Computed values

## Si6C5Ge (Cm), +1% biaxial strain in the (001) plane
PBEsol results
computed band gap: 0.00 eV

## HfPbLa2O6 (R-3, rhombohedral), at 3 GPa
PBEsol results
computed band gap: 2.14 eV

## Pb2IrMnY2 (P-4m2, tetragonal), on the lattice of Y2MnCoPb2
RPBE results
computed band gap: 0.00 eV

## Au3NaS2 (C2/m, monoclinic)
r2SCAN results
computed band gap: 1.39 eV

## InNbLaC (P63mc, hexagonal)
WC results
computed band gap: 0.00 eV

## Hf3S4Se2, sheet, +1% uniaxial strain in its plane, at right angles to a shortest lattice vector
PBE0@PBE results
computed band gap: 2.47 eV

## Cd2CaP2 (P-3m1, trigonal), at 6 GPa
HSE06 results
computed band gap: 1.88 eV
measured: Cd2CaP2 (P-3m1) at ambient pressure: band gap 1.58 eV (powder, photoluminescence)

## Al2GaAs3 (P3m1, trigonal)
AM05 results
computed band gap: 0.88 eV